Within PBE0, GaB2N2P (P3m1) is found to have a calculated band gap of 2.27 eV.
In experiments on SnO2 (rutile, P42/mnm), the band gap is 3.8 eV (powder, UV-vis-NIR diffuse reflectance). Within HSE06@PBE, SnO2 (Fd-3m, cubic) is found to have a calculated band gap of 3.50 eV.
Within r²SCAN+rVV10, MoVS2Se2 (P-6m2, hexagonal) is found to have a calculated band gap of 0.16 eV.
Within LDA, WN (I4/mmm, tetragonal) is found to have a calculated band gap of 0.00 eV.
Si4CSn3 (Pm) (at 0.5 GPa) was studied in PBEsol, where its calculated band gap equals 0.00 eV.
As measured, MgTiO3 (R-3) has a band gap of 3.7 eV (298 K). LiNbO3-type MgTiO3 (R3c) was studied in r²SCAN+rVV10, where its calculated band gap equals 3.89 eV.
Within LDA, Ba2AsTaO6 (Fm-3m, cubic) (remark: doubtful) is found to have a calculated band gap of 2.23 eV.
Within rSCAN, HfZrCl8 (P2, monoclinic) is found to have a calculated band gap of 4.03 eV.
Si5GeN8 (Pm) was studied in HSE06, where its calculated band gap equals 5.66 eV.
Within HSE06, GaSc3O6 (R3) (-2% biaxial strain in the (0001) plane) is found to have a calculated band gap of 6.19 eV.
Rb2KBiF6 (Fm-3m, cubic) was studied in PBE, where its calculated band gap equals 4.78 eV.
Within PBE0, SnPb2SeTe2 (P-3m1) (-1.2% uniaxial strain along [11-20]) is found to have a calculated band gap of 0.90 eV.
Within rev-vdW-DF2, Pt4Pd (R-3m, rhombohedral) (under biaxial strain of +1.6% in the (0001) plane, other dimensions fixed) is found to have a calculated band gap of 0.00 eV.
Ga2PN (P-4m2, tetragonal) (external pressure of 2 GPa) was studied in HSE06+D3(BJ)-ATM, where its calculated band gap equals 0.33 eV.
Zn2SnGeO6 (R3, rhombohedral) was studied in HSE06@PBE, where its calculated band gap equals 2.85 eV.
In experiments on GeO2 (rutile, P42/mnm) at ambient pressure, the band gap is 4.68 eV (10 K, optical absorption). rutile GeO2 (P4_2/mnm, tetragonal) (external pressure of 2.5 GPa) was studied in HSE06, where its calculated band gap equals 3.68 eV.